Simulation summary

[GGA-PBE] BaNi2GaSi in I4mm: ΔEf = -0.43 eV/atom
[rev-vdW-DF2] SnSSe in C2/m: theoretical electronic band gap = 0.51 eV; vs expt.: SnSSe (alloy, P-3m1): band gap = 1.59 eV (nanostructure, diffuse reflectance)
[GGA-PBEsol] InPtZn in Imma, under uniaxial strain of +2.4% in the [001] direction, other dimensions fixed: electronic DOS in a window of about ±0.2 eV centered on the Fermi energy = 0.329 states/eV per atom, total energy per atom referenced to zero strain = 5.360 meV per atom, uniaxial stress (tension positive) = 4.292 GPa
[MACE-MPA-0 (machine-learned potential)] TaVWC3 in Imm2: lowest q = 0 optical phonon frequency ν_opt (minus sign if imaginary) = 79.44 cm⁻¹
[RPBE] ordered Ta0.5Nb0.5O2 in Cmmm: electronic DOS in a window of about ±0.2 eV centered on the Fermi energy = 0.485 states/eV per atom
[DFT-LDA] InGaSSe in P3m1, +3% (0001) biaxial strain, out-of-plane dimension fixed (remark: doubtful: the gap is so narrow that the bands may be crossed or inverted): theoretical electronic band gap = 0.13 eV
[SevenNet-0 (machine-learned potential)] La2AlNiO6 in P4/mmm, ε_biax = +0.5% in the (001) plane: total energy per atom referenced to zero strain = 0.527 meV per atom, average in-plane normal stress (+ tensile, − compressive) = 1.474 GPa
[rev-vdW-DF2] Ge2Si in P3m1: atomic volume = 22.6 Å^3/atom
[r2SCAN meta-GGA] KScHf2O6 in Amm2 (remark: doubtful): electron effective mass m* = 2.26 m_0
[revPBE] Mg3Hg3S5Se in P3m1: theoretical minimum direct energy gap = 0.408 eV
[PBE+U] K5Fe2VO6 in I-42d: unit cell dimension a = 8.660 Å, length of lattice vector c = 14.26 Å
[revPBE] copper disulfide (CuS2) in Pnnm, +1.5% [100] uniaxial strain: electronic DOS in a window of about ±0.2 eV centered on the Fermi energy = 0.471 states/eV per atom, total energy per atom referenced to zero strain = 1.055 meV per atom, uniaxial stress (tension positive) = 1.273 GPa
[r2SCAN+D3(BJ)] ZnSe in P4/nmm: ρ_calc = 5.418 g/cc, mean nearest-neighbor separation = 2.502 Å, unit cell dimension a = 4.069 Å, min. NN distance for Zn = 2.502 Å; vs expt.: ZnSe (F-43m): density = 5.27 g/cm³ (300 K)
[GGA-PBE] ordered Ta0.25Nb0.75Co2 in R3m, ε_biax = +2% in the (0001) plane (remark: doubtful): total energy per atom referenced to zero strain = 12.90 meV per atom
[PET-OMat-S (machine-learned potential)] V2CoIrSi8 in R3m: lowest q = 0 optical phonon frequency ν_opt (minus sign if imaginary) = 76.60 cm⁻¹
[optB88-vdW] ordered Ge1.5Si1.5N4 in Pm: theoretical electronic band gap = 2.95 eV
[DFT-LDA] GaAlO3 in R32: atomic volume = 8.9 Å^3/atom
[r2SCAN meta-GGA] MgGe2O5 in P-1: theoretical minimum direct energy gap = 3.463 eV
[PET-OMAD-S (machine-learned potential)] PtInGa in F-43m: modulus of rigidity (Hill average) = 21.50 GPa, E_VRH = 60.40 GPa, single-crystal elastic constant C11 = 132.4 GPa, single-crystal elastic constant C12 = 91.72 GPa, single-crystal elastic constant C44 = 22.30 GPa, isotropic Poisson ratio (VRH) = 0.404
[GGA-PBEsol] Y2AlBN4 in Pm (remark: without LO-TO splitting): highest phonon wavenumber at q = 0 (without LO–TO splitting) = 1069 cm⁻¹
[MACE-MPA-0 (machine-learned potential)] CuHg3 in Fm-3m: relative energy vs. the Pm-3m polymorph = 25.14 meV per atom
[r2SCAN meta-GGA] HgCdSSe in Pmm2: theoretical minimum direct energy gap = 0.328 eV
[PBE+U] EuTiB3 in P21/m: magnetic moment per atom = 0.00 μB/atom
[GGA-PBEsol] Ti3Ga in Fm-3m: atomic volume = 15.8 Å^3/atom; vs expt.: Ti3Ga (P63/mmc): volume = 16.54 Å³/atom (diffraction)